wurtzite indium phosphide (P6₃mc) / DFT (PBE) / calculated minimum direct band gap: 0.501 eV; vs measured: InP (P63mc): band gap 1.42 eV (nanostructure, 300 K, photoluminescence)
tetragonal Ge₂SSe (P4/nmm) / DFT-LDA / formation energy: -0.27 eV/atom
rock-salt lithium chloride, under biaxial strain of +1.6% in the (110) plane / rSCAN / me*: 0.47 m_0
orthorhombic RbLaCuO₃ (Imm2), at p = 2 GPa / PW91 / volume: 15.6 Å³ per atom
ScInN2 (R-3m) / PET-OMat-S (machine-learned potential) / volume: 12.3 Å³ per atom
tetragonal BaSrTiSnO₆ (P4/nmm) / MACE-MPA-0 (machine-learned potential) (remark: doubtful: the cells may differ in a second way, such as a distortion that only some of them made, so their differences needn't come from the stated change) / volume: 13.4 Å³ per atom
In3Ga2P5 (R3m), -3% biaxial strain in the (0001) plane / DFT (PBEsol) / strain along the (0001) plane normal: 1.701 %
dolomite-type CaB₂SnO₆ / PET-OMat-S (machine-learned potential) / volume: 11.4 Å³ per atom; vs measured: volume 10.96 Å³/atom (diffraction)